Simulation summary

formula; space group; case; theory; remark; result; measured
La3NiAg2; P4/mmm; -; MACE-MPA-0 (machine-learned potential); -; volume 26.1 Å³ per atom; -
NbW3Si8; Pmmm; -; MACE-MPA-0 (machine-learned potential); -; E_form -0.39 eV atom⁻¹; -
MgPb3SnSe5; R3m; -; hybrid DFT (HSE06); -; computed energy band gap 0.50 eV; -
Cs2NaRhCl6; Fm-3m; -; TM; -; average electron effective mass 0.75 m_e; -
Rb3CuI2; Immm; +0.5% (001) biaxial strain; SG4; -; volume 48.3 Å³ per atom; -
Ag3Tl2BiO6; C2/m; -; r2SCAN+D4; doubtful: the cell and its end members may not have kept one structure; mixing energy relative to AgTlO2 and AgBiO2 in the R-3m structure -25.51 meV/atom; -
CuIrSnS4; Imma; -; r2SCAN+D3(BJ); -; volume 18.5 Å³ per atom; -
Ba3PtO4; I4/mmm; -; DFT (r2SCAN); doubtful; average electron effective mass 0.52 m_e; -
RuB2; Pmmn; +0.75% shear strain between [001] and [100]; DFT (PBEsol); -; "near-Fermi-level density of states (DOS, window half-width ≈ 0.2 eV) 0.214 states/eV per atom; elastic strain energy 0.149 meV/atom; stress in shear 0.739 GPa"; -
zinc molybdate; P2/c; ε_[001] = +1.5%, uniaxial; MACE-MPA-0 (machine-learned potential); -; volume 11.6 Å³ per atom; unstrained ZnMoO4 (P-1): volume 14.27 Å³/atom (diffraction)
BaLaAg2Zn2; P-3m1; -; DFT (PBEsol); -; "lowest zone-center optical phonon frequency (negative if imaginary) 56.71 1/cm; phonon contribution to the basal-plane electrical resistivity at 300 K 27.77 μΩ·cm; ρ_c (phonon-limited, 300 K) 98.36 μΩ·cm; electron-phonon coupling parameter 0.525; electron mean free path λ (300 K) 4.937 nm"; -
MgZn3Se2Te2; Pm; -; hybrid DFT (HSE06); -; lowest zone-center optical phonon frequency (negative if imaginary) 45.82 1/cm; -